Simulation summary

According to MS-B86bl, LiCdInTe2Se (space group P1) (remark: doubtful: the cell isn't fully relaxed) has a calculated E_gap of 1.39 eV.

According to HSE06 hybrid DFT, the (1 0 0) face of ordered ZrIn0.5Al0.5 (space group I-4m2) (t_film = 6.2 Å) has a calculated E_gap of 0.00 eV.

According to TM, a two-dimensional crystal of ZrSnS4 (space group C2/c) (2 monolayers) has a calculated E_gap of 1.12 eV.

According to r2SCAN meta-GGA, CoPd4Al5 (space group P4/mmm) has a calculated E_gap of 0.00 eV.

At the r2SCAN meta-GGA level, a (001) surface slab of MgZrSb (≈7-Å-thick layer with the outermost Mg substituted by Y, indices in the ordered crystal's lattice basis) shows a calculated E_gap of 0.00 eV.

At the M06-2X level, AlSiO3 (space group P-31m) shows a calculated E_gap of 7.19 eV.

At the DFT (PBEsol) level, the (0 0 1) face of Co2Ni3Al2 (space group C2/m) (t_film = 11.2 Å) shows a calculated E_gap of 0.00 eV.

According to optB86b-vdW, YScIrZn (space group F-43m) has a calculated E_gap of 0.00 eV.

At the DFT-LDA level, the (010) surface of IrAl3 (space group Pnma) (11.5 Å film) shows a calculated E_gap of 0.00 eV.

At the r2SCAN+rVV10 level, the (10-10) face of MnFeAs (space group P-62m) (t_film = 16.1 Å) shows a calculated E_gap of 0.00 eV.

According to HSE06 hybrid DFT, the (0 0 1) face of orthorhombic caesium permanganate (t_film = 4.0 Å) has a calculated E_gap of 3.74 eV.

According to HSE06 hybrid DFT, the (0 0 1) face of Au2Cu3Al2 (space group C2/m) (t_film = 6.3 Å) has a calculated E_gap of 0.00 eV.

At the DFT (PBEsol) level, the (11-20) surface of InGa4NAs4 (space group R3m) (3.9 Å film) shows a calculated E_gap of 1.79 eV.

At the r2SCAN+rVV10 level, the (1 0 0) face of CoNi2Zn (space group I4/mmm) (t_film = 7.1 Å) shows a calculated E_gap of 0.00 eV.

At the DFT (PBEsol) level, a (10-10) surface slab of Ni2InGa2 (≈11-Å-thick layer with the outermost Ga substituted by Al, indices in the ordered crystal's lattice basis) shows a calculated E_gap of 0.00 eV.

According to HSE06 hybrid DFT, the (11-20) face of Y4SnC2Bi (space group P-6m2) (t_film = 5.4 Å) has a calculated E_gap of 0.00 eV.

At the DFT (PBEsol) level, the (0 0 1) face of Rh5Pt4 (space group I4/mmm) (t_film = 3.8 Å) shows a calculated E_gap of 0.00 eV.

According to HISS, the (1 0 0) face of SrPt2CuGa (space group I-4m2) (t_film = 6.3 Å) has a calculated E_gap of 0.00 eV.

Experiment gives bulk BiCuOS0.5Se0.5 (alloy, P4/nmm) a band gap of 0.89 eV (infrared diffuse reflectance). At the r2SCAN+rVV10 level, a two-dimensional crystal of Cu2Bi2O2SSe (space group P4mm) (3 monolayers) shows a calculated E_gap of 0.00 eV.

At the HSE06 hybrid DFT level, the (001) surface of ullmannite-type IrSbSe (space group P213) (12.4 Å film) shows a calculated E_gap of 0.89 eV.

At the BEEF-vdW level, Ti6RhNi5 (space group C2/m) shows a calculated E_gap of 0.00 eV.

At the r2SCAN meta-GGA level, the (0 1 0) face of Na2Cu2ZrS4 (space group C2/m) (t_film = 7.4 Å) shows a calculated E_gap of 1.66 eV.

At the HSE06 hybrid DFT level, the (1 0 0) face of YNbSi (space group P4/nmm) (t_film = 13.9 Å) shows a calculated E_gap of 0.00 eV.

At the HSE06 hybrid DFT level, the (11-20) face of YFeGe2 (space group R-3m) (t_film = 8.0 Å) (remark: not the ground state) shows a calculated E_gap of 0.00 eV.